Calculated properties

Compound	Symmetry	Method	Result	measured
BaC$_4$Mn$_3$O$_{12}$	R32	r2SCAN+U shifted to the HSE06 gap	RI (long-wavelength limit) 1.71; clamped-ion dielectric permittivity ε(∞) 2.93; n at 589 nm 1.73; Δn (long-wavelength limit) 0.171; birefringence at 589 nm 0.182; Abbe no. 50	-
C$_{23}$H$_{14}$O	P$\bar{1}$	r2SCAN+rVV10	volume 9.3 Å^3/atom	-
Gd$_2$Mn$_3$S$_{12}$Sb$_4$	P$\bar{1}$	hybrid DFT (HSE06)	calculated band gap 1.73 eV	-
C1 Mn2 Sc2 Sn2	C2/m	DFT (r2SCAN)	N(E$_F$) with SOC 0.38 per eV per atom	-
Cd$_2$Te$_3$Zn	Cc	r2SCAN with spin–orbit coupling	r2SCAN band gap with spin-orbit coupling 1.12 eV	-
Fe$_4$IrV	C2/m	DFT (r2SCAN)	N(E$_F$) with SOC 0.57 per eV per atom; cohesive energy E$_c$ including the spin-orbit interaction 5.08 eV/atom	-
Mn2V3Te8	C2/m	r2SCAN+rVV10	number of electrons in occupied 3d states per Mn atom 5.5; barycentre of the filled part of the Mn 3d band referenced to the Fermi energy -3.46 eV; number of electrons in occupied 3d states per V atom 3.8; barycentre of the filled part of the V 3d band referenced to the Fermi energy -1.54 eV; number of electrons in occupied 5s states per Te atom 1.8; barycentre of the filled part of the Te 5s band referenced to the Fermi energy -11.19 eV	-
C6H10Cu2N20	P21/c	r2SCAN+rVV10	volume 10.3 Å^3/atom	volume 10.66 Å³/atom (298 K, diffraction)
Zr6Co2Ni	Immm	DFT (r2SCAN)	T$_{Curie}$ 46 K; T$_{MF}$ 57 K; Curie–Weiss θ 57 K	-
AgSeSnTe	R$\bar{3}$m	r2SCAN+rVV10	λ at the reflectance dip 420 nm; minimum reflectance of the dip 37 %	-
Cl$_8$Cu$_2$TcTl	P$\bar{1}$	r2SCAN+rVV10	hole eff. mass (16° from [10$\bar{1}$]) 3.1 mₑ; hole effective mass at 15 degrees from the crystallographic a direction 8.6 mₑ	-
GaIrLa	P$\bar{6}$2m	DFT (r2SCAN)	formation enthalpy -0.82 eV/atom	-
Cl$_6$Na$_2$NpRb	R3	r2SCAN+rVV10 shifted to the HSE06 gap	direct absorption onset at α = 1 μm⁻¹ 5.18 eV; calculated onset energy in excess of the band gap E$_g$ 1.33 eV; direct absorption onset at α = 10 μm⁻¹ 5.30 eV; direct-transition absorption coefficient α(589 nm) 0.00 per μm; maximum theoretical PV efficiency for a 0.5-micrometer-thick absorber (direct absorption only) 0.0 %	-
Bi$_2$IrZr$_4$	I4/mcm	DFT (r2SCAN)	reflectivity at 450 nm 41 %; reflectivity at 550 nm 47 %; reflectivity at 633 nm 50 %; reflectivity at 650 nm 49 %	-
FMnRaSb	P4/nmm	r2SCAN+rVV10 shifted to the HSE06 gap	refractive index at 589 nm (E ⊥ c) 3.21; index of refraction for c-polarized light (589 nm) 2.86	-
Ag$_3$NiO$_8$Pd$_3$	C2/m	r2SCAN+U	number of electrons in occupied 2p states per O atom 4.9; barycentre of the filled part of the O 2p band referenced to the Fermi energy -4.52 eV	-